Crystal	Space group	Case	measured	Theory	Remark	Result
Ta4GaAlB2	P-6m2	-	-	r²SCAN	-	magnitude of the Al quadrupole coupling constant 14.9 MHz; Al NQR frequency ν_NQR (highest line) 4.48 MHz; electric field gradient Vzz at B 0.09 ×10²¹ V/m²; quadrupole asymmetry parameter for boron 0.00; magnitude of the B quadrupole coupling constant 0.093 MHz; B NQR frequency ν_NQR (highest line) 0.046 MHz
beta-silver iodide	-	-	-	r2SCAN+rVV10	-	Ag 4d orbital occupancy per atom 9.9; occupied Ag 4d band center relative to the valence band maximum -3.12 eV; I 5p orbital occupancy per atom 5.5; occupied I 5p band center relative to the valence band maximum -2.68 eV
Sr8Sn2Si	C2/m	-	-	r²SCAN	metallic, and in good metals electrons carry most of the heat	bulk modulus divided by modulus of rigidity 1.71; longitudinal sound velocity 3.30 km s⁻¹; transverse wave speed cT 1.89 km s⁻¹; average speed of sound 2.10 km s⁻¹; TD 184 K; minimum lattice contribution to the thermal conductivity 0.34 W m-1 K-1
MgTiPtCu	F-43m	-	-	r²SCAN	-	Bader partial charge averaged over Mg sites 1.60 e; Bader partial charge averaged over Ti sites 1.48 e; Bader partial charge averaged over Pt sites -2.33 e; Bader partial charge averaged over Cu sites -0.76 e
Ti2Fe3Al	P4/mmm	-	-	r²SCAN	-	real part of the dielectric constant at a wavelength of 633 nm 16; imaginary dielectric function ε2(633 nm) 27
Fe2NiGa	F-43m	-	saturation moment per atom = 1.222 μB (inverse Heusler, Hg2CuTi type, SQUID magnetometry)	r²SCAN	-	saturation magnetic polarisation Js 1.32 T; spin polarization ratio at the Fermi level -11 %
Ti5NiSb2	I4/mcm	-	-	r²SCAN	-	mean Bader atomic volume of titanium 12.4 Å3; mean Bader atomic volume of nickel 18.4 Å3; mean Bader atomic volume of antimony 28.9 Å3
KScSe4	P4/nbm	-	-	r2SCAN+rVV10	-	distance between nearest selenium atoms 2.40 Å; first-neighbor distance r(Sc–Se) 2.84 Å; first-neighbor distance r(K–Se) 3.36 Å
Sr2Zn2Sb3	C2/m	-	-	r2SCAN+rVV10	-	stiffness coefficient c46 -3.5 GPa
HfZrAl2	P4/mmm	-	-	r²SCAN	-	stiffness coefficient c11 179 GPa; stiffness coefficient c12 86.2 GPa; stiffness coefficient c13 82.5 GPa; stiffness coefficient c33 160 GPa; stiffness coefficient c44 107 GPa; stiffness coefficient c66 53.4 GPa
MgHfRh4Zn2	P4/mmm	-	-	r²SCAN	-	rigidity modulus 79.0 GPa; elastic modulus (E) 206 GPa; Poisson's ratio 0.31; ρ 10.7 g/cm^3; B 177 GPa; universal anisotropic index 0.25
Mg2CdAs2	P3m1	-	-	HSE06	-	calculated minimum direct band gap 0.99 eV; calculated band gap in the presence of spin-orbit coupling 0.90 eV
TiPd3Zn2	P4/mmm	-	-	r²SCAN	-	incompressibility 164 GPa
Mg3V4(PO4)6	P-1	-	-	HSE06	-	calculated band-gap energy 3.28 eV
Pd2HfSb	P63/mmc	121Sb Mössbauer spectrum	-	r²SCAN	-	antimony isomer shift referenced to InSb 2.41 mm/s; Sb quadrupole coupling constant 0.05 mm/s
Cs2AgAlAs2	Ibam	-	-	r2SCAN+rVV10	-	first-neighbor distance r(Al–As) 2.52 Å; first-neighbor distance r(Ag–As) 2.82 Å; first-neighbor distance r(Cs–As) 3.53 Å